[PW91] GaBP2 [#156], -1% biaxial strain in the (0001) plane: V/N = 16.0 Å3/atom
[PBE+D3(BJ)] GaAlB2N4 [P3m1]: V/N = 10.2 Å3/atom
[PBE] MgGeSi2P4 [#82]: V/N = 21.0 Å3/atom
[PBEsol] Sc6GaN7 [#71], +0.5% biaxial strain in the (100) plane: V/N = 11.1 Å3/atom
[CHGNet 0.3.0 (machine-learned potential)] polar orthorhombic hafnia [#29], -0.75% biaxial strain in the (001) plane: V/N = 11.2 Å3/atom; vs experimental value: unstrained HfO2 (P21/c): volume 11.53 Å³/atom (diffraction)
[PET-OMat-S (machine-learned potential)] Ba2Pd4PGe3 [#99]: V/N = 21.2 Å3/atom
[SevenNet-l3i5 (machine-learned potential)] LaLuAl2O6 [#164]: V/N = 12.5 Å3/atom
[LAK] NaCl-type cadmium sulphide: V/N = 21.4 Å3/atom; vs experimental value: CdS (F-43m): volume 24.81 Å³/atom (diffraction)
[r2SCAN] Cs2TiF6 [P-3m1], -2.4% uniaxial strain along [1-100]: V/N = 18.2 Å3/atom; vs experimental value: unstrained Cs2TiF6 (P-3m1): volume 18.59 Å³/atom (295 K, diffraction)
[PBE+D3(BJ)] WSeTe [#187]: V/N = 22.0 Å3/atom
[GFN1-xTB (tight binding)] Ge3Si [#156]: V/N = 23.7 Å3/atom
[PET-OMAD-S (machine-learned potential)] Ti2PBr [P-6m2]: V/N = 16.3 Å3/atom